Calculated properties

At the r²SCAN level, orthorhombic Fe5TaTi6 (Immm) shows a net magnetization of 0.3 Bohr magnetons per atom.
According to r²SCAN, orthorhombic Ti13Zr3 (Amm2) has a net magnetization of 0.0 Bohr magnetons per atom.
At the r2SCAN+U level, tetragonal CoNbO6Rh (P42nm) shows a net magnetization of 0.1 Bohr magnetons per atom.
In the lab, Ba3CoNb2O9 (P-3m1) shows a saturation moment per atom of 0.14 μB (powder, in a saturating field, 0.64 K, high-field VSM). At the r2SCAN+U level, triple perovskite Ba3CoNb2O9 shows a net magnetization of 0.0 Bohr magnetons per atom.
At the r2SCAN+U level, triclinic Li2O6V3 (P1) shows a net magnetization of 0.0 Bohr magnetons per atom.
According to r2SCAN+U, trigonal AlIrMnO6 (P-31c) has a net magnetization of 0.1 Bohr magnetons per atom.
At the r2SCAN+U level, CsCrF4 (P-62m) shows a net magnetization of 0.0 Bohr magnetons per atom.
According to r2SCAN+U, orthorhombic F8SrTl2U (Pmmm) has a net magnetization of 0.0 Bohr magnetons per atom.